## planar-constrained hexagonal h-GaN with 16.7% of the cations replaced by Sc, clamped to the wurtzite phase's (0001) plane at +3% biaxial strain, one quasi-random Ga40Sc8N48 cell
LDA results
remark: not checked against measurements
cell length a: 3.304 angstrom
lattice constant c: 4.654 angstrom

## (Ca, Hf)-codoped w-GaN with Ca on 16.7% and Hf on 16.7% of cation sites, (0001) film at +2% biaxial strain, one quasi-random Ga32Ca8Hf8N48 cell
PBEsol results
remark: not checked against measurements
cell length a: 3.416 angstrom
lattice constant c: 5.179 angstrom

## Bi3Se4 (R-3m)
r²SCAN results
remark: without dispersion, so weakly bound layers or chains may lie too far apart
a (hexagonal axes): 4.330 angstrom
hexagonal lattice constant c: 38.970 angstrom

## polar Pca2₁ phase of Hf0.5Zr0.5O2 with 3.12 cat.% Sr and compensating vacancies on 1.56% of O sites, (001) film at 0% biaxial strain, one quasi-random Zr16Hf15SrO63 cell
r²SCAN results
remark: not checked against measurements
cell length a: 5.278 angstrom
b-axis lattice parameter: 5.057 angstrom
lattice constant c: 5.102 angstrom

## Zr-substituted perovskite BaTiO3 (3 Zr on Ti sites per 8 formula units), one quasi-random cell, stress-free, space group Cm, pseudocubic axes a ≤ b ≤ c
r2SCAN+rVV10 results
remark: not checked against measurements
a-axis length: 4.049 angstrom
unit cell parameter b: 4.105 angstrom
lattice parameter c: 4.105 angstrom
V/f.u.: 68.22 Å³
average bond angle at anions shared by neighboring octahedra: 173.7 deg
largest deviation of α, β or γ from 90°: 0.2 deg

## wurtzite AlN with Sc on 50% of the cation sites, (0001) film at -3% biaxial strain, one quasi-random Al24Sc24N48 cell
r²SCAN results
remark: not checked against measurements
cell length a: 3.275 angstrom
lattice constant c: 5.144 angstrom

## layered hexagonal (held flat) Al0.75Sc0.25N with compensating vacancies on 4.17% of the cation sites and compensating vacancies on 4.17% of the N sites, stress-free, one quasi-random Al34Sc12N46 cell
PBEsol results
cell length a: 3.400 angstrom
lattice constant c: 4.266 angstrom

## (Zn, Si)-codoped w-AlN with Zn on 8.33% and Si on 8.33% of cation sites, (0001) film at -3% biaxial strain, one quasi-random Al40Zn4Si4N48 cell
LDA results
remark: not checked against measurements
cell length a: 2.992 angstrom
lattice constant c: 5.044 angstrom

## wurtzite GaN with Sc on 41.7% of the cation sites, (0001) film at -3% biaxial strain, one quasi-random Ga28Sc20N48 cell
PBEsol results
remark: not checked against measurements
cell length a: 3.232 angstrom
lattice constant c: 5.360 angstrom

## rock-salt SnAs (Fm-3m)
PBEsol results
cell length a: 5.713 angstrom
experimental value: a = 5.692 Å (cubic)

## zirconium diboride (P6/mmm), AlB2-type structure
PBEsol results
cell length a: 3.156 angstrom
lattice parameter c: 3.508 angstrom
experimental value: a = 3.167, c = 3.531 Å (AlB2-type hexagonal (C32), ceramic, X-ray diffraction)

## CoGe3La (I4mm)
r²SCAN results
cell length a: 4.342 angstrom
lattice parameter c: 9.847 angstrom
experimental value: a = 4.351, c = 9.872 Å (tetragonal BaNiSn3 type, 300 K, powder X-ray diffraction)